Crystal	Symmetry	Case	Method	Remark	Result	experiment
tetragonal VMoNi<sub>8</sub>	P4/m	under uniaxial strain of +1.6% in the [100] direction, other dimensions fixed	r2SCAN+SOC	-	computed energy gap 0.00 eV	-
LaCoZn3	Pm-3m	-	WC	-	magnetic moment per atom 0.00 Bohr magnetons per atom	-
triclinic C<sub>7</sub>H<sub>5</sub>Br<sub>2</sub>NO<sub>2</sub>	P-1	-1.5% [001] uniaxial strain	rVV10	-	volume 11.9 A^3/atom	unstrained C7H5Br2NO2 (P-1): volume = 12.35 Å³/atom (293 K, diffraction)
tetragonal NpNi<sub>2</sub>Ge<sub>2</sub>	I4/mmm	-	DFT (r2SCAN)	not the ground state	magnetic moment per atom 0.87 Bohr magnetons per atom	-